Calculated properties

Within SevenNet-l3i5 (machine-learned potential), ilmenite-type NbNaO3 in R-3, #148 (under biaxial strain of +2% in the (0001) plane) is found to have a volume per atom of 14 Å³/atom. In the lab, unstrained NbNaO3 (R-3) shows a volume of 12.83 Å³/atom (diffraction).

Within PBEsol, NbRuAl in Cmcm is found to have a volume per atom of 16 Å³/atom.